Computed values

Compound, Symmetry, System, Method, Remark, Volume [Å3/atom], measured
Al3PAs2, "I-4m2, #119", -, PBEsol, -, 22, -
NiCuIn, "I4mm, #107", -, MACE-MPA-0 (machine-learned potential), -, 14, -
BaHgO2, "R-3m, #166", -, PBE, -, 25, BaHgO2 (P6322): volume 20.59 Å³/atom (diffraction)
beta-LiAl, Fd-3m, +3% uniaxial strain along [111], PBEsol, -, 16, -
CsAu, "Pm-3m, #221", (110) plane strained biaxially by +1.6%, AM05, -, 38, "unstrained CsAu (Pm-3m): volume 38.60 Å³/atom (293 K, diffraction)"
fcc Ca, Fm-3m, -3% biaxial strain in the (001) plane, r2SCAN, -, 42, unstrained Ca (Fm-3m): volume 43.34 Å³/atom (diffraction)
rock salt YSe, -, -, SCAN, -, 24, volume 23.76 Å³/atom (diffraction)
LaZn, "Pm-3m, #221", -, PET-OMAD-S (machine-learned potential), -, 25, volume 26.37 Å³/atom (diffraction)
MoSb, P-6m2, -, PBEsol, -, 19, -
Pt2Al3, "P-3m1, #164", (0001) plane strained biaxially by +3%, PW91, -, 17, -
IrF3, "R-3c, #167", -, PBEsol, doubtful, 12, volume 12.13 Å³/atom (diffraction)
TaTiMo, "I4mm, #107", -, SevenNet-0 (machine-learned potential), -, 17, -
Be, "P6_3/mmc, #194", -, PBEsol, -, 8, volume 8.11 Å³/atom (diffraction)
NiSi2, Fm-3m, at 8 GPa, r2SCAN, -, 12, NiSi2 (Fm-3m) at ambient pressure: volume 13.17 Å³/atom (diffraction)
marcasite FeS2, -, under an applied pressure of 15 GPa, PBEsol, -, 12, FeS2 (Pnnm) at ambient pressure: volume 13.61 Å³/atom (diffraction)
pyrite-type MgTe2, "Pa-3, #205", -, PBE, -, 30, volume 28.89 Å³/atom (diffraction)